{"compound": "Er2O7Si2", "space_group": "P21/c", "method": "HSE06", "atomic volume [Å3/atom]": 12.6, "lab value": "volume 12.69 Å³/atom (diffraction)"}
{"compound": "Ag3AsS3", "space_group": "R3c", "method": "PBE", "atomic volume [Å3/atom]": 22.8, "lab value": "volume 20.83 Å³/atom (35 K, diffraction)"}
{"compound": "Hf3Nb6Se", "space_group": "Cmcm", "method": "r²SCAN+rVV10", "atomic volume [Å3/atom]": 18.8}
{"compound": "CuP3Si4", "space_group": "Cc", "method": "r2SCAN", "atomic volume [Å3/atom]": 18.4}